Simulation summary

At the hybrid DFT (HSE06) level, Na1 Se2 Yb1 [P6_3/mmc] shows a D_calc of 5.863 g/cc, a mean nearest-neighbor separation of 2.874 Å, a unit cell dimension a of 4.039 Å, a c of 14.20 Å and an average Na-site bond length (6 nearest neighbors) of 3.056 Å.
At the hybrid DFT (HSE06) level, Ti2Cu3Ga [Cmmm] shows a DOS within ~0.2 eV of EF of 0.381 states/eV per atom, a near-EF spin polarization of -7.10 % and a largest local magnetic moment (spin contribution) of 1.202 μB.
According to LAK, Cd2 Pb3 Te5 [R-3m] (remark: doubtful: it includes the strain energy of another functional's geometry) has a formation enthalpy of -0.41 eV/atom.
Experimentally, GaTe (C2/m) at ambient pressure has a volume of 29.94 Å³/atom (diffraction). According to DFT (r2SCAN), rock-salt GaTe [Fm-3m] (at 4 GPa) has an atomic volume of 23.6 A^3/atom.
At the optPBE-vdW level, La3CuZrS7 [P63] (-1.2% biaxial strain in the (10-10) plane) shows a calculated Eg (direct) of 2.007 eV.
At the BLYP level, Ag1 Cu1 Ni7 Sn3 [Imm2] shows a DOS within ~0.4 eV of EF of 0.691 states/eV per atom.
According to SCAN+rVV10, Al3 Cu2 [I4/mmm] has a DOS within ~0.2 eV of EF of 0.337 states/eV per atom.
According to hybrid DFT (HSE06), Cd1 Pb1 S2 [P4/mmm] (remark: doubtful: it includes the strain energy of another functional's geometry) has a formation enthalpy of -0.50 eV/atom.
At the DFT (PBEsol) level, Al1 Co3 Ge2 W1 Zr2 [Pm] shows a DOS within ~0.2 eV of EF of 0.657 states/eV per atom, a near-EF spin polarization of 0.63 % and a largest local magnetic moment (spin contribution) of 0.129 μB.
At the mBJ level, C1 Se2 [Pa-3] (at 6 GPa) shows a directional harmonic mean hole mass ⟨1/mh*⟩⁻¹ of 0.696 mₑ.
According to DFT (r2SCAN), La1 O6 Sr2 Ta1 [R-3] has a G_VRH of 47.18 GPa, a modulus of elasticity (Hill average) of 126.3 GPa, an elastic stiffness coefficient c11 of 233.1 GPa, an elastic stiffness coefficient c12 of 114.2 GPa and an elastic stiffness coefficient c13 of 76.45 GPa.
At the PET-MAD-S 1.6+D3(BJ) (machine-learned potential) level, monoclinic As2Te3 (uniaxial [001] strain of +3%, laterally clamped) shows a strain-induced change in total energy of 2.476 meV/atom and a longitudinal stress in uniaxial tension (+) or compression (−) of 0.856 GPa.
According to DFT (r2SCAN), Al1 Ga2 In5 N8 [P3m1] has a calculated Eg (direct) of 0.524 eV.
According to DFT (PBEsol), Ge1 O6 Sr2 V1 [Fm-3m] (remark: doubtful: the cells may differ in a second way, such as a distortion that only some of them made, so their differences needn't come from the stated change) has a calculated band gap of 0.00 eV.
At the r2SCAN+D3(BJ) level, MgAl2GeO6 [P-3m1] (-0.8% biaxial strain in the (0001) plane) shows a strain-induced change in total energy of 2.026 meV/atom and a mean in-plane normal stress in the tension-positive convention of -3.631 GPa.
According to DFT (r2SCAN), Co2 Hf1 Zn2 Zr1 [Amm2] has an atomic volume of 15.0 A^3/atom.
According to HSE12s, UAuAs2 [P4/nmm] has a DOS within ~0.2 eV of EF of 0.327 states/eV per atom, a near-EF spin polarization of 36.43 % and a largest local magnetic moment (spin contribution) of 1.994 μB.
Measurements on unstrained TiNBr (Pmmn) find a volume of 18.26 Å³/atom (diffraction). At the DFT-LDA level, TiNBr [R-3m] (+0.75% biaxial strain in the (0001) plane) shows an atomic volume of 15.6 A^3/atom.
According to EAM (force field), Al5 Co1 Ni4 [P3m1] (remark: doubtful: it relaxed to a cell whose proportions differ from the given one's by over 8%) has a G_VRH of 31.47 GPa, a modulus of elasticity (Hill average) of 81.89 GPa, an elastic stiffness coefficient c11 of 108.2 GPa, an elastic stiffness coefficient c12 of 53.35 GPa, an elastic stiffness coefficient c13 of 40.28 GPa and an elastic stiffness coefficient c33 of 133.6 GPa.
According to DD-RSH-CAM, Cs2SrTe2O8 [R-3m] (on the lattice of Cs2SrSe2O8) has a calculated Eg (direct) of 7.018 eV.
According to BEEF-vdW, Al5 Au1 Mo1 Nb1 [Pmm2] has an atomic volume of 15.9 A^3/atom.
According to r2SCAN+rVV10, Ge1 Mn1 Se4 [P2/m] (ferromagnetically ordered) has a net magnetization of 0.46 μB per atom.
According to DFT (r2SCAN), Rh8 Zr1 [I4/mmm] has a formation enthalpy of -0.27 eV/atom.
At the DFT (r2SCAN) level, Ag1 La4 S7 [C2/m] (biaxially strained by -1.2% in the (010) plane) shows a unit cell dimension a of 15.18 Å, a lattice parameter b of 4.940 Å, a c of 10.58 Å, a D_calc of 4.936 g/cc, a mean nearest-neighbor separation of 2.679 Å and a shortest bond length from La to its first coordination sphere of 2.743 Å.
According to DFT (r2SCAN), Cu1 O1 Sc3 [Cmcm] (at 3 GPa) has a maximum distance from Cu to its first-shell neighbors of 2.970 Å and a relative volume variation of -2.663 %.
At the AK13 level, Cd2 Hg2 Se1 Te3 [P3m1] shows an electron band mass of 0.08 mₑ.
At the sX-LDA level, Al1 As1 Ga1 P1 [Pmm2] (biaxially strained by -2% in the (001) plane) shows a calculated band gap of 1.36 eV.
At the rVV10 level, Br1 Cl1 F1 Ge1 H3 [Pnma] shows a directional harmonic mean hole mass ⟨1/mh*⟩⁻¹ of 2.367 mₑ.
At the DFT (PBEsol) level, Rb8 S1 Se1 Te2 [P2/m] shows an electron band mass of 0.31 mₑ.
According to hybrid DFT (HSE06), cubic perovskite SrSiO3 (biaxially strained by -1.5% in the (001) plane) has a calculated Eg (direct) of 5.683 eV, a strain-induced change in total energy of 5.527 meV/atom and a mean in-plane normal stress in the tension-positive convention of -5.922 GPa.
At the LAK level, Co2 Ir1 Sc1 [P4/mmm] (using the ScIrRh2 cell parameters) shows a DOS within ~0.2 eV of EF of 0.518 states/eV per atom, a mean Fermi speed of 3.827 10⁵ m/s, a near-EF spin polarization of -55.66 % and a largest local magnetic moment (spin contribution) of 2.014 μB.
At the DFT (PBEsol) level, Fe3GeO4 [I-42m] (at 1.5 GPa) (remark: not the ground state) shows an atomic volume of 12.4 A^3/atom.